| compound | space group | system | method | result | measured |
|---|---|---|---|---|---|
| CaRu2O6 | P-31m | - | SevenNet-l3i5 (machine-learned potential) | formation energy -1.42 eV/atom | - |
| HfZrS4 | P2/m | - | HSE06+D3 | calculated band gap 1.81 eV | - |
| MoAlSi | Fdd2 | on the lattice of TaAlSi | r²SCAN+SOC | density of states within about 0.2 eV of the Fermi level 0.643 states/eV per atom | - |
| Cd2Zn3Se3Te2 | R3m | (11-20) in-plane biaxial strain of +1%, no out-of-plane cell relaxation | PET-OMat-S (machine-learned potential) | energy relative to the unstrained cell 1.812 meV/atom; mean in-plane stress, positive in tension 0.998 GPa | - |
| TlSiTe3 | C2/m | - | r²SCAN+rVV10 | density of states within about 0.2 eV of the Fermi level 0.290 states/eV per atom | - |
| AlSnSe3 | P-31m | - | r²SCAN+D3(BJ) | density 4.996 g/cm³; mean distance to the nearest neighbour 2.568 Å; lattice constant a 6.568 Å; lattice constant c 6.808 Å; mean distance from the Al site to its 6 nearest neighbours 2.609 Å | - |
| VNi2Al | Fm-3m | - | DFT (r2SCAN) | lattice constant a 5.749 Å; density 6.828 g/cm³; mean distance to the nearest neighbour 2.489 Å | a = 5.803 Å (experimental value quoted from da Rocha et al.) |
| Al3B2As5 | Imm2 | lattice parameters set to Al3B2P5 values | hybrid DFT (HSE06) | calculated band gap 0.78 eV | - |